PBE run on Mo6IrAu (#200), (110) in-plane biaxial strain of +2% finished: ρ_calc = 12.43 g/cc, mean distance to the closest neighbouring atom = 2.544 angstrom, d_max from Au to its first coordination shell = 2.863 angstrom, (110) out-of-plane strain = -2.204 %
PBEsol run on Rh3Ag3Sb2 (#99) finished: ρ_calc = 10.91 g/cc, mean distance to the closest neighbouring atom = 2.759 angstrom, a-axis length = 4.023 angstrom, c lattice constant = 8.235 angstrom, average distance from the Rh site to the atoms in its nearest-neighbour shell = 2.798 angstrom
PBEsol run on elemental erbium (Er) (#194) finished: ρ_calc = 9.312 g/cc, mean distance to the closest neighbouring atom = 3.480 angstrom, a-axis length = 3.483 angstrom, c lattice constant = 5.679 angstrom, Er-site bond length averaged over the 12 nearest neighbours = 3.481 angstrom; vs observed: density = 9066 kg/m³ (298 K), a = 3.559, c = 5.595 Å (hexagonal close-packed)
PBE+D3(BJ) run on W2Se3Te (Pmn21) finished: ρ_calc = 9.626 g/cc, mean distance to the closest neighbouring atom = 2.568 angstrom, a-axis length = 3.333 angstrom, unit-cell parameter b = 13.16 angstrom, c lattice constant = 5.760 angstrom, W-site bond length averaged over the 6 nearest neighbours = 2.584 angstrom
PBEsol run on RuSb4 (P-1) finished: ρ_calc = 7.765 g/cc, mean distance to the closest neighbouring atom = 2.631 angstrom, a-axis length = 5.667 angstrom, unit-cell parameter b = 8.144 angstrom, c lattice constant = 8.876 angstrom, Sb-site bond length averaged over the 4 nearest neighbours = 2.777 angstrom
PBE run on TiSiC2 (#156), P3m1 ordering, 25% unlike pairs finished: ρ_calc = 3.511 g/cc, mean distance to the closest neighbouring atom = 1.947 angstrom, a-axis length = 3.197 angstrom, c lattice constant = 21.36 angstrom
PBE+D3(BJ) run on Mo2S3Se (P-6m2), P-6m2 order with 20% unlike pairs finished: ρ_calc = 5.698 g/cc, mean distance to the closest neighbouring atom = 2.422 angstrom, a-axis length = 3.179 angstrom, c lattice constant = 24.45 angstrom
PBE run on K3CrF7 (#127), AFM, alternating (100) planes finished: ρ_calc = 2.758 g/cc, mean distance to the closest neighbouring atom = 2.172 angstrom
PBEsol run on ordered In0.5Al0.5N (#8) finished: ρ_calc = 5.510 g/cc, mean distance to the closest neighbouring atom = 1.959 angstrom, a-axis length = 12.12 angstrom, unit-cell parameter b = 3.307 angstrom, c lattice constant = 5.770 angstrom, lattice angle β of the conventional cell = 117.8 degrees
r2SCAN run on GaAlN2 (C2/m) finished: ρ_calc = 5.868 g/cc, mean distance to the closest neighbouring atom = 2.054 angstrom, a-axis length = 15.18 angstrom, unit-cell parameter b = 2.921 angstrom, c lattice constant = 5.065 angstrom, lattice angle β of the conventional cell = 109.4 degrees
PBE run on ordered Ge0.5Si0.5C (#186) finished: ρ_calc = 4.534 g/cc, mean distance to the closest neighbouring atom = 1.919 angstrom, a-axis length = 3.182 angstrom, c lattice constant = 10.42 angstrom, Ge-site bond length averaged over the 4 nearest neighbours = 1.980 angstrom
PBE run on HfMoN2 (P-6m2) finished: ρ_calc = 11.55 g/cc, mean distance to the closest neighbouring atom = 2.203 angstrom, a-axis length = 3.005 angstrom, c lattice constant = 5.561 angstrom, Mo-site bond length averaged over the 6 nearest neighbours = 2.182 angstrom
PBE run on ordered Mg0.5Zn2.5P2 (#111) finished: ρ_calc = 4.129 g/cc, mean distance to the closest neighbouring atom = 2.475 angstrom, a-axis length = 5.789 angstrom, c lattice constant = 5.702 angstrom, P-site bond length averaged over the 6 nearest neighbours = 2.495 angstrom
PBE run on SnPb3C2Ge2 (#156) finished: ρ_calc = 7.483 g/cc, mean distance to the closest neighbouring atom = 2.450 angstrom, a-axis length = 4.114 angstrom, c lattice constant = 13.77 angstrom, average distance from the Pb site to the atoms in its nearest-neighbour shell = 2.430 angstrom
PBEsol run on Hf6O (P-31m) finished: ρ_calc = 13.68 g/cc, mean distance to the closest neighbouring atom = 2.239 angstrom, a-axis length = 5.491 angstrom, c lattice constant = 5.053 angstrom, average distance from the Hf site to the atoms in its nearest-neighbour shell = 2.239 angstrom
PBE run on Ba2SrHf3O9 (#65) finished: ρ_calc = 7.853 g/cc, mean distance to the closest neighbouring atom = 2.261 angstrom, a-axis length = 5.925 angstrom, unit-cell parameter b = 17.76 angstrom, c lattice constant = 4.187 angstrom, Hf-site bond length averaged over the 6 nearest neighbours = 2.094 angstrom
PBEsol run on Pb2TiMnO6 (#123) finished: ρ_calc = 8.773 g/cc, mean distance to the closest neighbouring atom = 2.070 angstrom, a-axis length = 3.884 angstrom, c lattice constant = 7.694 angstrom, Pb-site bond length averaged over the 12 nearest neighbours = 2.738 angstrom
PBEsol run on LuNbMo4 (F-43m) finished: ρ_calc = 10.26 g/cc, mean distance to the closest neighbouring atom = 2.801 angstrom, a-axis length = 7.500 angstrom, Lu-site bond length averaged over the 16 nearest neighbours = 3.144 angstrom
PBEsol run on Cu6AlSi (#25) finished: ρ_calc = 7.721 g/cc, mean distance to the closest neighbouring atom = 2.520 angstrom, a-axis length = 4.122 angstrom, unit-cell parameter b = 5.116 angstrom, c lattice constant = 4.451 angstrom, Si-site bond length averaged over the 12 nearest neighbours = 2.539 angstrom
r2SCAN run on Zr2InB (#194) finished: ρ_calc = 6.453 g/cc, mean distance to the closest neighbouring atom = 2.592 angstrom, a-axis length = 3.453 angstrom, c lattice constant = 15.36 angstrom, B-site bond length averaged over the 6 nearest neighbours = 2.379 angstrom
PBEsol run on VWTaC3 (#156) finished: ρ_calc = 12.47 g/cc, mean distance to the closest neighbouring atom = 2.141 angstrom, a-axis length = 3.055 angstrom, c lattice constant = 7.443 angstrom, V-site bond length averaged over the 6 nearest neighbours = 2.110 angstrom
r2SCAN run on tantalum diarsenide (TaAs2) (#12) finished: ρ_calc = 10.13 g/cc, mean distance to the closest neighbouring atom = 2.603 angstrom, a-axis length = 9.370 angstrom, unit-cell parameter b = 3.419 angstrom, c lattice constant = 7.803 angstrom, lattice angle β of the conventional cell = 119.8 degrees; vs observed: density = 10.34 g/cm³ (NbAs2 type, X-ray density, X-ray diffraction), a = 9.35, b = 3.388, c = 7.76 Å (on the paper's own axes)
PBE run on ordered Sc0.5In0.5N (#8) finished: ρ_calc = 5.103 g/cc, mean distance to the closest neighbouring atom = 2.129 angstrom, a-axis length = 12.64 angstrom, unit-cell parameter b = 3.573 angstrom, c lattice constant = 6.158 angstrom, lattice angle β of the conventional cell = 118.5 degrees
PBEsol run on SrSnHf2O6 (Pmm2) finished: ρ_calc = 7.903 g/cc, mean distance to the closest neighbouring atom = 2.107 angstrom, a-axis length = 4.081 angstrom, unit-cell parameter b = 5.799 angstrom, c lattice constant = 5.854 angstrom, average distance from the Sn site to the atoms in its nearest-neighbour shell = 2.201 angstrom
rev-vdW-DF2 run on ordered WS0.25Te1.75 (#156) finished: ρ_calc = 9.419 g/cc, mean distance to the closest neighbouring atom = 2.687 angstrom, a-axis length = 3.486 angstrom, c lattice constant = 27.82 angstrom, W-site bond length averaged over the 6 nearest neighbours = 2.699 angstrom
PBEsol run on ordered Sc0.5Ga0.5N (#123) finished: ρ_calc = 5.657 g/cc, mean distance to the closest neighbouring atom = 2.182 angstrom, a-axis length = 3.086 angstrom, c lattice constant = 4.399 angstrom, Ga-site bond length averaged over the 6 nearest neighbours = 2.188 angstrom
PBEsol run on LiDySe2 (#166) finished: ρ_calc = 6.123 g/cc, mean distance to the closest neighbouring atom = 2.802 angstrom, a-axis length = 4.012 angstrom, c lattice constant = 19.11 angstrom, Dy-site bond length averaged over the 6 nearest neighbours = 2.830 angstrom
PBEsol run on Y4InN5 (#166) finished: ρ_calc = 6.442 g/cc, mean distance to the closest neighbouring atom = 2.401 angstrom, a-axis length = 3.424 angstrom, c lattice constant = 41.16 angstrom, Y-site bond length averaged over the 6 nearest neighbours = 2.414 angstrom
PBE run on In3GaN4 (Pm) finished: ρ_calc = 6.531 g/cc, mean distance to the closest neighbouring atom = 2.075 angstrom, a-axis length = 5.658 angstrom, unit-cell parameter b = 3.484 angstrom, c lattice constant = 6.065 angstrom, lattice angle β of the conventional cell = 90.07 degrees
PBE run on lead magnoniobate (Pb3MgNb2O9) (#164) finished: ρ_calc = 7.991 g/cc, mean distance to the closest neighbouring atom = 2.131 angstrom, a-axis length = 5.751 angstrom, c lattice constant = 7.078 angstrom, Pb-site bond length averaged over the 12 nearest neighbours = 2.883 angstrom; vs observed: Pb3MgNb2O9 (Pm-3m): density = 7.8 g/cm³ (296 K, unpoled)
PBEsol run on PdMnS2 (Pmm2) (remark: not the ground state) finished: ρ_calc = 5.136 g/cc, mean distance to the closest neighbouring atom = 2.299 angstrom, a-axis length = 3.416 angstrom, unit-cell parameter b = 6.256 angstrom, c lattice constant = 6.823 angstrom, Mn-site bond length averaged over the 4 nearest neighbours = 2.304 angstrom
PBEsol run on Rb (Im-3m), +3% uniaxial strain along [001] finished: ρ_calc = 1.673 g/cc, mean distance to the closest neighbouring atom = 4.796 angstrom, minimum first-shell coordination distance d_min of Rb = 4.796 angstrom, d_max from Rb to its first coordination shell = 4.796 angstrom, mean strain normal to the load axis = -1.714 %; vs observed: unstrained Rb (bc cubic, Im-3m): density = 1.53 g/cm³ (293 K)